- Sr2Ca4P3At3 [C2/m]: PBEsol (remark: doubtful) mean electron mass 0.44 m_e
- RuIn3 [P42/mnm], +1.6% uniaxial strain along [110]: MACE-MPA-0 (machine-learned potential) lowest optical phonon at the zone centre (negative if imaginary) 47.98 cm⁻¹
- VSnS3Se [Pm]: r2SCAN+D3(BJ) net moment 0.2 μB/atom
- Ag5O3Zr [P31m, trigonal]: LDA calculated band gap 0.0 eV
- MoNiRu [P-6m2]: SevenNet-0 (machine-learned potential) volume 13 Å³/atom
- TiNbRu2 [P4/mmm], +3.6% shear strain between [100] and [001]: HSE06 calculated band gap 0.0 eV
- CaCu2 [Imma, orthorhombic]: PBEsol lowest optical phonon at the zone centre (negative if imaginary) 100.9 cm⁻¹
- AlMgNiPt [F-43m, cubic]: PBEsol calculated band gap 0.0 eV
- Te2Se [P63mc], +3% uniaxial strain along [1-100]: HSE06+D3 lattice constant c 12.53 Å, density 6.127 g/cm³, mean distance to the nearest neighbour 2.854 Å, shortest distance from Te to its first shell of neighbours 2.800 Å, longest distance from Te to its first shell of neighbours 3.000 Å, mean transverse strain -0.884 %
- Li3VO4 [I-42m]: LDA+U volume 10 Å³/atom; vs lab value: Li3VO4 (Pmn21): volume = 10.65 Å³/atom (diffraction)
- ordered Mg0.25Zn0.75Te [Pm, monoclinic]: HSE06 calculated band gap 2.3 eV; vs lab value: Mg0.25Zn0.75Te (alloy, F-43m): band gap = 2.4 eV (UV-vis-NIR transmittance)
- MoWV4 [F-43m]: PBEsol density of states within about 0.2 eV of the Fermi level 0.578 states/eV per atom, shear modulus (Hill average) 90.62 GPa, Young's modulus (Hill average) 241.5 GPa, elastic constant C11 368.2 GPa, elastic constant C12 175.8 GPa, elastic constant C44 87.06 GPa
- Mg3O8Si2Zn [P-3m1, trigonal]: r2SCAN lattice constant a 5.934 Å, lattice constant c 4.782 Å, density 3.672 g/cm³, mean distance to the nearest neighbour 1.767 Å
- Ca2I6InK [R3, rhombohedral]: MS2 (remark: doubtful: it includes the strain energy of another functional's geometry) energy of formation -1.5 eV/atom
- AuLa2LiO2Te2 [P-4m2, tetragonal]: PBEsol energy of formation -2.1 eV/atom
- HgTe3Zn2 [Imm2, orthorhombic]: HSE06 (remark: without LO-TO splitting) top optical phonon 177 cm-1
- half-Heusler BiNiY: PBEsol (remark: without LO-TO splitting) top optical phonon 186 cm-1
- KTlPb2Cl6 [R3], +3% biaxial strain in the (10-10) plane, other dimensions held: HSE06 calculated smallest direct gap 3.961 eV
- LuRuSn [P4/nmm, tetragonal]: rev-vdW-DF2 energy of formation -0.4 eV/atom
- Ca2SeS2 [C2/m]: r2SCAN energy of formation -1.8 eV/atom
- NbS4Te2W2 [Cm, monoclinic]: r2SCAN+D3(BJ) lattice constant a 16.11 Å, lattice constant b 3.355 Å, lattice constant c 7.489 Å, density 7.480 g/cm³, mean distance to the nearest neighbour 2.484 Å, β of the conventional cell 112.3 °
- GeTe2 [Fdd2], +3% biaxial strain in the (001) plane, other dimensions held: GLLB-SC calculated band gap 1.5 eV; vs lab value: GeTe2 (amorphous): optical gap = 0.85 eV (film, as-deposited by vacuum evaporation, Tauc plot)
- aluminum diboride [P6/mmm, hexagonal]: PBEsol density 3.179 g/cm³, mean distance to the nearest neighbour 1.947 Å, lattice constant a 2.999 Å, lattice constant c 3.258 Å, mean distance from Al to its 12 nearest neighbours 2.378 Å; vs lab value: density = 3.19 g/cm³ (298 K), a = 3.006, c = 3.254 Å (295 K, powder XRD)
- chalcopyrite CdSnAs2 [I-42d], +2% uniaxial strain along [110]: LDA lowest optical phonon at the zone centre (negative if imaginary) 44.32 cm⁻¹
- AgBaGaZn2 [Imm2, orthorhombic], at a pressure of 1 GPa: PET-OMAD-S (machine-learned potential) volume 22 Å³/atom
- Mg2SiSe4 [Fd-3m], at 1.5 GPa: HSE06 calculated band gap 1.1 eV
- Ta3Sn [Pm-3n], -1.5% uniaxial strain along [111], other dimensions held: r2SCAN-L density of states within about 0.2 eV of the Fermi level 1.147 states/eV per atom, energy relative to the unstrained cell 2.775 meV/atom, uniaxial stress, positive in tension -2.770 GPa
- Nb2O8ScY [I-4, tetragonal]: HLE17 hole mass (harmonic mean over directions) 2.243 m_e
- LaCuGa2Al [I-4m2], on the lattice of LaAgGa2Al: LDA density of states within about 0.2 eV of the Fermi level 0.265 states/eV per atom
- AuBiS2 [R-3m, rhombohedral]: GW (G₀W₀@HSE06) calculated smallest direct gap 2.325 eV
- CuNbPd2 [P4/mmm, tetragonal]: HSE06 (remark: without LO-TO splitting) top optical phonon 201 cm-1
- BC3Ti3 [P4/mmm, tetragonal]: PET-OMAD-S (machine-learned potential) elastic constant C44 66.74 GPa, Poisson's ratio (Hill average) 0.261, longitudinal speed of sound in a polycrystal 8.952 km/s, transverse speed of sound in a polycrystal 5.094 km/s, elastic Debye temperature 790.7 K